Computed values

[r²SCAN+rVV10] UO2(SO4) (#12): volume = 14.2 Å³/atom [lab value: UO2(SO4) (P21/c): volume 15.08 Å³/atom (diffraction)]
[r²SCAN] Pr7Ni3 (#186): volume = 27.7 Å³/atom
[r²SCANh] BaCuO2 (#131): volume = 15.0 Å³/atom
[r²SCAN+rVV10] Ti3Sn2W2O16 (#41): volume = 11.2 Å³/atom
[r²SCAN] NiPb2 (#140): volume = 21.6 Å³/atom
[r²SCAN] Mg3Mo2F12 (#113): volume = 12.4 Å³/atom
[HSE] Cd11Zn4AlPTe15 (#8): volume = 32.7 Å³/atom
[r²SCAN] defect stannite HgGa2S4: volume = 22.7 Å³/atom [lab value: HgGa2S4 (I-4): volume 22.21 Å³/atom (diffraction)]